V2WFe (Fm-3m, cubic)
functional: r2SCAN+rVV10
volume: 13.0 Å³ per atom

IrCo5 (P-62m, hexagonal), +3.6% shear deformation between [1-100] and [0001]
functional: LDA
net magnetic moment: 1.09 μB per atom

SnGeO4 (Cmmm, orthorhombic), -1.2% biaxial strain parallel to (100)
functional: mBEEF
mean electron effective mass: 0.23 electron masses

Fe5PtZnNi3 (P4mm, tetragonal)
functional: PET-OMat-S (machine-learned potential)
remark: without LO-TO splitting
highest zone-center phonon frequency: 270 cm⁻¹

Ni2Fe2Co2Pd (Pm, monoclinic), Pm configuration, 42% heteroatomic pairs
functional: HSEsol
net magnetic moment: 1.75 μB per atom

Cd5Hg3S8 (P3m1, trigonal), -0.8% biaxial strain parallel to (11-20)
functional: GGA-PBEsol
volume: 24.9 Å³ per atom

La4PtO8 (Cmmm, orthorhombic)
functional: r²SCAN
formation energy: -2.98 eV per atom

KTlO (C2/m, monoclinic), ε_[100] = -0.8%, uniaxial
functional: HSE06
volume: 23.8 Å³ per atom
observed: unstrained KTlO (C2/m): volume 23.41 Å³/atom (diffraction)